{"compound": "HfPdCuSi2", "space_group": "I-4m2", "method": "GGA-PBEsol", "softest optical mode frequency at q = 0 (negative if unstable) [cm-1]": 105.9}
{"compound": "ordered Sn0.6Si0.2Ge0.2", "space_group": "R3m, No. 160", "method": "optPBE-vdW", "enthalpy of mixing ΔH_mix from the R3m end members Sn3Ge2 and Sn3Si2 [meV atom⁻¹]": 4.045}
{"compound": "rocksalt InAs", "space_group": "Fm-3m, No. 225", "system": "-4.5% [110] uniaxial strain, lateral dimensions fixed", "method": "PET-MAD-S 1.6 (machine-learned potential)", "strain energy E_s [meV atom⁻¹]": 16.43, "uniaxial stress (tension positive) [GPa]": -5.433}
{"compound": "WSnS2Se2", "space_group": "P-3m1, No. 164", "method": "BEEF-vdW", "volume per atom [A^3/atom]": 24.2}
{"compound": "Ba-Ca-Au compound Ba3CaAu", "space_group": "Pm-3m, No. 221", "method": "rSCAN", "volume per atom [A^3/atom]": 54.9}
{"compound": "Cu-In compound Cu2In", "space_group": "Fd-3m, No. 227", "method": "PBEsol+D3", "remark": "doubtful: it includes the strain energy of another functional's geometry", "ΔH_f [eV atom⁻¹]": -0.05, "expt.": "Cu2In (η, P63/mmc): formation enthalpy -24 kJ/mol"}
{"compound": "CdPSeTe2", "space_group": "C2/m", "method": "PET-OMat-S+D3(BJ) (machine-learned potential)", "volume per atom [A^3/atom]": 28.2}
{"compound": "ordered Mg0.2Cd0.8Te", "space_group": "I-4m2, No. 119", "method": "N12-SX", "calculated direct band gap [eV]": 1.810}
{"compound": "Sr-Ir-In compound SrIr2In2", "space_group": "I4/mmm, No. 139", "method": "DFT-LDA", "volume per atom [A^3/atom]": 21.6}
{"compound": "Ga2Al2N3Sb", "space_group": "Cmm2, No. 35", "method": "SCAN", "remark": "doubtful: it includes the strain energy of another functional's geometry", "ΔH_f [eV atom⁻¹]": -0.32}
{"compound": "Mo-Pt-Al compound Mo6PtAl", "space_group": "Pm-3, No. 200", "method": "HSE03", "calculated electronic band gap [eV]": 0.00}
{"compound": "ordered Hf0.2Zr0.8", "space_group": "Immm, No. 71", "system": "+2% (010) biaxial strain", "method": "r2SCAN+SOC", "calculated electronic band gap [eV]": 0.00}
{"compound": "Mg-La-Ag-Hg compound MgLaAg2Hg2", "space_group": "P-3m1, No. 164", "method": "HISS", "calculated electronic band gap [eV]": 0.00}
{"compound": "α-Ti", "space_group": "P63/mmc", "system": "+2% uniaxial strain along [0001]", "method": "GGA-PBEsol", "near-Fermi-level density of states (DOS, window half-width ≈ 0.2 eV) [states/eV per atom]": 1.144, "average Fermi velocity [10⁵ m/s]": 2.665, "Drude ħω_p (rms average over x, y and z) [eV]": 3.803, "intraband plasma energy for polarisation parallel to the basal plane [eV]": 3.697, "Drude ħω_p (c-axis component) [eV]": 4.006, "orientation-averaged ρλ product [10⁻¹⁶ Ω m²]": 11.76, "expt.": "unstrained Ti (P63/mmc): plasma energy 2.52 eV (Drude fit by eye to infrared optical constants)"}
{"compound": "AgAlS2", "space_group": "R3m", "method": "SOGGA", "calculated electronic band gap [eV]": 1.61, "expt.": "AgAlS2 (I-42d): band gap 3.19 eV (single crystal, 300 K, thermoreflectance)"}
{"compound": "Nb-Ru compound Nb3Ru", "space_group": "Fm-3m, No. 225", "method": "PET-OMAD-S (machine-learned potential)", "bulk modulus [GPa]": 201}
{"compound": "SO3", "space_group": "P21/c, No. 14", "system": "+1.5% (001) biaxial strain", "method": "r2SCAN+D3(BJ)", "first-shell O bond distance (max.) [angstrom]": 1.632, "strain component in the direction normal to (001) [%]": -0.863}
{"compound": "Sr-Ag-In compound SrAg2In", "space_group": "F-43m, No. 216", "method": "HSE06 hybrid DFT", "softest optical mode frequency at q = 0 (negative if unstable) [cm-1]": 55.73}
{"compound": "hafnium indium nitride Hf2In2N", "space_group": "R-3m, No. 166", "method": "MACE-MPA-0 (machine-learned potential)", "Hill shear modulus [GPa]": 52.68, "modulus of elasticity (Hill average) [GPa]": 137.0, "elastic stiffness constant C11 [GPa]": 184.7, "elastic stiffness constant C12 [GPa]": 64.30, "elastic stiffness constant C13 [GPa]": 75.76, "elastic stiffness constant C33 [GPa]": 235.3}
{"compound": "RuRh3Au4", "space_group": "C222", "method": "WC", "ΔH_f [eV atom⁻¹]": 0.27}
{"compound": "InB3N4", "space_group": "Pm, No. 6", "method": "DFT-LDA", "remark": "doubtful: it includes the strain energy of another functional's geometry", "ΔH_f [eV atom⁻¹]": -0.97}
{"compound": "YVO4", "space_group": "I41/amd", "system": "-1.5% biaxial strain in the (001) plane", "method": "PBEsol+U", "strain energy E_s [meV atom⁻¹]": 4.822, "average of the two in-plane principal stresses (tension taken as positive) [GPa]": -4.052}
{"compound": "LiNbO3", "space_group": "P4mm", "method": "HSE06 hybrid DFT", "ΔH_f [eV atom⁻¹]": -2.66, "expt.": "LiNbO3 (hexagonal, R3c): formation enthalpy -2.8299 eV/atom (298 K)"}
{"compound": "rocksalt InTe", "system": "-2.4% (111) biaxial strain", "method": "TM", "calculated electronic band gap [eV]": 0.00, "expt.": "unstrained InTe (I4/mcm): band gap 0.22 eV (polycrystal, optical absorption)"}